Crystal, Space group, System, measured, Method, Remark, Highest-frequency Γ mode without LO–TO splitting [cm-1]
Pb6Hg2S3Se5, Pm, -, -, PET-OMAD-S (machine-learned potential), without LO-TO splitting, 293
IrCoAl4, P4/mmm, -, -, PBEsol, without LO-TO splitting, 419
β-tin elemental silicon, I4_1/amd, "+2.4% [110] uniaxial strain, lateral dimensions fixed", "unstrained Si (diamond cubic, Fd-3m): highest zone-centre phonon = 520 cm⁻¹ (single crystal, micro-Raman)", r2SCAN, without LO-TO splitting, 302
LaScIn6, P4/mmm, -, -, SevenNet-l3i5 (machine-learned potential), without LO-TO splitting, 130
Zn2AsBr, R3m, [11-20] axis strained uniaxially by +2.25%, -, vdW-DF, without LO-TO splitting, 246
Cs2InYBr6, Fm-3m, on the lattice of Cs2NaYBr6, -, r2SCAN+SOC, without LO-TO splitting, 215
nitratine (NaNO3), R-3c, -, "NaNO3 (R-3c): highest zone-centre phonon = 1384 cm⁻¹ (powder, film, micro-Raman)", MACE-MPA-0 (machine-learned potential), without LO-TO splitting, 1352
GaAlP2, R3m, +3% biaxial strain in the (0001) plane, -, PBEsol, without LO-TO splitting, 419
Li8SrCdB4O12, P2/m, -, -, MACE-MPA-0 (machine-learned potential), without LO-TO splitting, 1307
ordered GeSe0.5Te0.5, P4/mmm, under an applied pressure of 1.5 GPa, -, r2SCAN, without LO-TO splitting, 93
diamond-cubic germanium, -, -, "highest zone-centre phonon = 300.5 cm⁻¹ (diamond cubic, 300 K, micro-Raman spectroscopy)", GFN1-xTB (tight binding), without LO-TO splitting, 228
CSi9, I-4m2, -, -, SevenNet-l3i5 (machine-learned potential), without LO-TO splitting, 625
Ac2ZnSn, Fm-3m, (001) plane strained biaxially by +1%, -, PBEsol, without LO-TO splitting, 114
NaTaN2, R-3m, -, -, PBEsol, without LO-TO splitting, 664
Sc2AlB3N6, P-6, -, -, PET-OMAD-S+D3(BJ) (machine-learned potential), without LO-TO splitting, 1332
zinc-blende cadmium(II) selenide, -, [001] axis strained uniaxially by -3%, "unstrained CdSe (zincblende, F-43m): zone-centre TO phonon = 169 cm⁻¹ (300 K)", bond-order (force field), without LO-TO splitting, 230
rock-salt neodymium monoselenide, Fm-3m, -, -, PBE, without LO-TO splitting, 165
TaWAs2, Pmm2, "-3.6% (100) biaxial strain, out-of-plane dimension fixed", -, PET-OMat-S (machine-learned potential), without LO-TO splitting, 295
LaSO, Cmce, [100] axis strained uniaxially by -0.75%, "unstrained LaSO (Cmce): highest zone-centre phonon = 498 cm⁻¹ (powder, Raman)", PBEsol, without LO-TO splitting, 502
lithium metathioborate, P3m1, [0001] axis strained uniaxially by +1%, -, LDA, without LO-TO splitting, 932
ordered Cd0.5Zn0.5O, R3m, under an applied pressure of 8 GPa, -, PET-OMat-S (machine-learned potential), without LO-TO splitting, 570
Mg2PCl, P-4m2, -, -, PET-OMat-S (machine-learned potential), without LO-TO splitting, 371
Mn2FeNi, P4/mmm, -, -, MEAM (force field), without LO-TO splitting, 289
ZnGe2O5, P-1, -, -, rigid-ion Morse (force field), without LO-TO splitting, 920
K2NiZrO4, F-43m, -, -, MACE-MPA-0 (machine-learned potential), without LO-TO splitting, 909
Si3H, -, "sheet, -1% biaxial strain in its plane", -, LDA, without LO-TO splitting, 2103
ordered Si0.5Ge2.5N4, Pm, [001] axis strained uniaxially by -0.75%, -, PET-OMat-S (machine-learned potential), without LO-TO splitting, 914
YSc4In3N8, Pm, -, -, MACE-MPA-0 (machine-learned potential), without LO-TO splitting, 588
Mg2Si, Fm-3m, on the lattice of Mg2Ge, unstrained Mg2Si (Fm-3m): highest zone-centre phonon = 267 cm⁻¹ (at 300 K), PET-OMAD-S (machine-learned potential), without LO-TO splitting, 271
L10 NiZn, P4/mmm, -, -, PET-MAD-S 1.6 (machine-learned potential), without LO-TO splitting, 266
La2S2Te, P-3m1, fixed Nd2S2Te cell, -, SevenNet-0 (machine-learned potential), without LO-TO splitting, 229
SrC2N2Te2, C2/c, -, -, PET-OMAD-S (machine-learned potential), without LO-TO splitting, 2056